Simulation summary

Y3Sc2BN6 [Cm]
functional: r²SCAN
volume: 13 Å³ per atom

CoGe3 [P42/mnm]
functional: SevenNet-l3i5 (machine-learned potential)
volume: 17 Å³ per atom

PtSeTe [P-3m1], P-3m1 order with 50% unlike pairs
functional: PBE+D3(BJ)
volume: 22 Å³ per atom

HgZnTe2 [P-4m2]
functional: MACE-MPA-0 (machine-learned potential)
volume: 33 Å³ per atom

TiSiO4 [P-3m1], at 2 GPa
functional: GGA-PBE
volume: 20 Å³ per atom

AgCuAs2S2 [Pmn21]
functional: SevenNet-0 (machine-learned potential)
volume: 22 Å³ per atom

Ga4Al2N5Sb [Pm]
functional: PET-MAD-S 1.6 (machine-learned potential)
volume: 13 Å³ per atom

TaNb2N3 [R32], (0001) plane strained biaxially by -2%
functional: PET-MAD-S 1.6 (machine-learned potential)
volume: 11 Å³ per atom

tantalum phosphide [P-6m2], (0001) plane strained biaxially by -1.2%
functional: LDA
volume: 15 Å³ per atom

GaP [R-3m], at 12 GPa
functional: GGA-PBEsol
volume: 18 Å³ per atom
experiment: GaP (F-43m) at ambient pressure: volume = 20.24 Å³/atom (diffraction)

In3Ga2P3As2 [R3m]
functional: GGA-PBEsol
volume: 24 Å³ per atom

Fe4Co2PtNi [C2/m], +2% biaxial strain in the (001) plane
functional: EAM (force field)
volume: 12 Å³ per atom